Simulation summary

crystal & space group & system & expt. & functional & remark & result \\
\hline
Sr$_{4}$Ag$_{3}$Ga & Pmm2 & - & - & PBEsol & - & density of states within about 0.2 eV of the Fermi level 0.631 states/eV per atom; shear modulus (Hill average) 14.39 GPa; Young's modulus (Hill average) 37.41 GPa; Poisson's ratio (Hill average) 0.300; longitudinal speed of sound in a polycrystal 3.135 km/s; transverse speed of sound in a polycrystal 1.676 km/s \\
Y$_{3}$ScGeBiSe$_{2}$ & Pm & - & - & r²SCAN+SOC & - & density of states within about 0.2 eV of the Fermi level 0.277 states/eV per atom \\
NaCu$_{2}$VS$_{4}$ & P$\bar{4}$2m & - & - & PBE0 & - & computed band gap 2.8 eV \\
VPtAl & P6$_{3}$/mmc & moments aligned ferromagnetically & - & LDA & doubtful & largest spin moment on one atom 0.000 μB \\
Zn7Se6Te & R3m & - & - & r2SCAN & - & density 5.338 g/cm³; mean distance to the nearest neighbour 2.462 Å; lattice constant a 4.053 Å; lattice constant c 69.47 Å; mean distance from the Zn site to its 4 nearest neighbours 2.483 Å \\
Hf$_{3}$Zr$_{3}$N$_{2}$ & R32 & pressure: 6 GPa & - & N12 & - & volume 17 Å³ per atom \\
W$_{4}$C$_{3}$ & R$\bar{3}$m & lattice parameters set to V$_{4}$C$_{3}$ values & - & PBEsol & - & bulk modulus 683 GPa \\
Co$_{2}$NiSn & P4/mmm & - & - & MACE-MPA-0 (machine-learned potential) & doubtful: it relaxed to a cell whose proportions differ from the given one's by over 8% & elastic constant C44 107.7 GPa; Poisson's ratio (Hill average) 0.315; longitudinal speed of sound in a polycrystal 5.379 km/s; transverse speed of sound in a polycrystal 2.799 km/s; elastic Debye temperature 397.1 K \\
iron antimonate & I4$_{1}$/a & pressure: 6 GPa & - & HSE12 & - & computed band gap 3.6 eV \\
Sr2LiO2I & R-3m & - & - & SevenNet-l3i5 (machine-learned potential) & - & shear modulus (Hill average) 18.56 GPa; Young's modulus (Hill average) 48.72 GPa; elastic constant C11 76.40 GPa; elastic constant C12 32.88 GPa; elastic constant C13 21.81 GPa; elastic constant C33 83.77 GPa \\
carbon dioxide phase III & - & - & CO2 (Pa-3): volume = 14.82 Å³/atom (150 K, diffraction) & r²SCAN+D3(BJ) & doubtful: two programs disagree under rVV10 & volume 14 Å³ per atom \\
MoZr2Se3Te3 & P3m1 & - & - & r²SCAN+rVV10 & - & computed band gap 0.0 eV \\
Pb$_{3}$SSe$_{2}$ & P$\bar{3}$m1 & +1.5% biaxial strain parallel to (0001) & - & PBEsol & - & volume 28 Å³ per atom \\
Ga$_{4}$Al$_{2}$As$_{3}$Bi$_{3}$ & P3m1 & - & - & PBEsol & without LO-TO splitting & top optical phonon 306 cm⁻¹ \\
TiNi4Pt & F-43m & at 10 GPa & - & CHGNet 0.3.0 (machine-learned potential) & - & volume 12 Å³ per atom \\
NaScTi$_{2}$O$_{6}$ & R3 & lattice parameters set to NaScPb$_{2}$O$_{6}$ values & - & HSE06 & doubtful & mean electron mass 2.47 electron masses \\
CsTlMnCl$_{4}$Br$_{2}$ & I$\bar{4}$m2 & - & - & r2SCAN & doubtful & hole mass (harmonic mean over directions) 1.414 m_e \\
NbHf$_{2}$Se$_{2}$Te$_{4}$ & P3m1 & lattice parameters set to NbMo$_{2}$Se$_{2}$Te$_{4}$ values & - & LDA & - & density of states within about 0.2 eV of the Fermi level 0.850 states/eV per atom \\
Na$_{3}$InCl$_{6}$ & R3 & - & - & MS1 & - & computed band gap 4.4 eV \\
Ca$_{2}$Pd$_{3}$AgSn$_{4}$ & P$\bar{4}$m2 & - & - & r2SCAN & - & volume 23 Å³ per atom \\
Ba3Mo2O9 & R-3m & - & - & vdW-DF-cx & - & bulk modulus 111 GPa \\
C4H5F2NO2 & P21/c & - & - & TASK & - & computed band gap 7.0 eV \\
OsO$_{2}$F$_{4}$ & P6$_{1}$ & +1.5% equibiaxial strain in (0001), other strain components zero & - & r²SCAN+rVV10+SOC & doubtful & mean electron mass 7.03 electron masses \\
SrCoGaO$_{6}$ & P$\bar{3}$1c & - & - & r2SCAN & - & volume 13 Å³ per atom \\